{"formula": "beta-MnNi", "xc": "MACE-MPA-0 (machine-learned potential)", "atomic volume [Å3/atom]": 12.6, "experiment": "volume = 13.23 Å³/atom (diffraction)"}
{"formula": "WTiAg2O6", "sg": "R3", "xc": "LDA+U", "remark": "doubtful", "atomic volume [Å3/atom]": 11.1}
{"formula": "Ga5N2Sb3", "sg": "C2", "xc": "DFT-PBEsol", "atomic volume [Å3/atom]": 19.9}
{"formula": "Cd2Ni3Ti3Si", "sg": "Amm2", "xc": "DFT-r2SCAN", "atomic volume [Å3/atom]": 14.7}
{"formula": "Sn3Cd3Ni2Ag2", "sg": "Pm", "xc": "MACE-MPA-0 (machine-learned potential)", "atomic volume [Å3/atom]": 20.6}
{"formula": "BaSrZrSnO6", "sg": "Pmmm", "xc": "rigid-ion Morse (force field)", "atomic volume [Å3/atom]": 14.2}
{"formula": "GaPN2O", "sg": "Cm", "xc": "DFT-PBEsol", "atomic volume [Å3/atom]": 11.8}
{"formula": "α-SnO", "sg": "P4/nmm", "xc": "vdW-DF-C09", "atomic volume [Å3/atom]": 17.7, "experiment": "volume = 17.48 Å³/atom (diffraction)"}
{"formula": "PbSi3C3Sn", "sg": "Pm", "xc": "DFT-PBE", "atomic volume [Å3/atom]": 16.3}
{"formula": "AlGaP2", "sg": "R3m", "xc": "DFT-PBE", "atomic volume [Å3/atom]": 20.9}
{"formula": "HfSeTe", "sg": "P3m1", "xc": "DFT (LDA)", "atomic volume [Å3/atom]": 25.3}
{"formula": "CoAgO2", "sg": "R-3m", "xc": "PET-OMAD-S (machine-learned potential)", "atomic volume [Å3/atom]": 10.7}
{"formula": "wurtzite CdSe", "sg": "P6_3mc", "xc": "SevenNet-l3i5 (machine-learned potential)", "atomic volume [Å3/atom]": 30.0, "experiment": "volume = 28.05 Å³/atom (diffraction)"}
{"formula": "C14 Laves phase Os2Lu", "xc": "DFT-r2SCAN", "atomic volume [Å3/atom]": 17.3}
{"formula": "SiC3", "sg": "Cm", "xc": "GFN1-xTB (tight binding)", "atomic volume [Å3/atom]": 8.6}
{"formula": "SnHfZrPb3O9", "sg": "Cm", "xc": "DFT-PBEsol", "atomic volume [Å3/atom]": 14.2}
{"formula": "InGa3AsPSb2", "sg": "Cm", "xc": "DFT-PBEsol", "atomic volume [Å3/atom]": 26.2}
{"formula": "ZrGa3", "sg": "I4/mmm", "xc": "SevenNet-l3i5 (machine-learned potential)", "atomic volume [Å3/atom]": 17.7, "experiment": "volume = 17.21 Å³/atom (diffraction)"}
{"formula": "IrRuV2O8", "sg": "P2/m", "xc": "DFT (LDA)", "atomic volume [Å3/atom]": 9.8}
{"formula": "GaAl4As3Sb2", "sg": "R3m", "xc": "DFT-PBE", "atomic volume [Å3/atom]": 26.2}
{"formula": "PtIrMn2", "sg": "C2/m", "xc": "DFT-PBEsol", "remark": "not the ground state", "atomic volume [Å3/atom]": 12.7}
{"formula": "Na2AlGaF8", "sg": "Amm2", "xc": "PET-MAD-S 1.6 (machine-learned potential)", "atomic volume [Å3/atom]": 12.4}
{"formula": "SiO2", "sg": "C2221", "xc": "rigid-ion Morse (force field)", "atomic volume [Å3/atom]": 15.2, "experiment": "volume = 15.08 Å³/atom (diffraction)"}
{"formula": "bcc Fe", "xc": "DFT-PBE", "atomic volume [Å3/atom]": 11.5, "experiment": "volume = 11.84 Å³/atom (diffraction)"}